Au5CdAl2 (space group #71) / r2SCAN / magnetic moment: 0.0 Bohr magnetons per atom
SrGd2Se4 (space group #122) / Boltzmann equation in the hybrid HSE06 / wave-like tunneling fraction of κL at 300 K from the Boltzmann transport equation with HSE06: 28.01 % / average phonon linewidth-to-frequency ratio at 300 K from the Boltzmann transport equation with HSE06: 3.18 %
TbFe2Ge2 (space group #139) / r2SCAN / density: 8.26 g/cm^3 / E_hull (compound itself excluded from the hull): -29 meV atom⁻¹ / N(EF): 0.32 per eV per atom
SbTe2Se6 (space group #12) / vdW-DF-cx / depth of the highest occupied state below the vacuum level in an isolated layer: 5.40 eV / ΔE_vac across an isolated layer: 0.00 eV / theoretical bandgap difference ΔEg (isolated layer minus bulk crystal): 0.00 eV / total magnetic moment per area of an isolated single layer: 0 μB per nm² / exfoliation energy: 25.4 meV Å⁻²
TiS2 (space group R-3m) / rev-vdW-DF2 / formation energy: -1.4 eV/atom [experiment: TiS2 (P-3m1): formation enthalpy -1.406 eV/atom (powder, thermochemical tables of Kubaschewski et al.)]
AgFeV2O7 (space group #2) / r2SCAN+U / density: 4.42 g/cm^3 / E_hull (compound itself excluded from the hull): -3 meV atom⁻¹
BaNi3V2O8(OH)2 (space group #166) / r2SCAN+U with the gap of HSE06, with independent particles / k_film(193 nm): 0.81 / index of refraction of the film at 193 nm: 2.31
tungsten tetraboride (WB4) (space group #194) / r2SCAN / root-mean-square Fermi speed ⟨v_F²⟩^(1/2): 6.06 10⁵ m/s / a-axis plasma frequency: 2.25 eV / ωp (E ∥ b): 2.25 eV / unscreened plasma frequency along c: 4.81 eV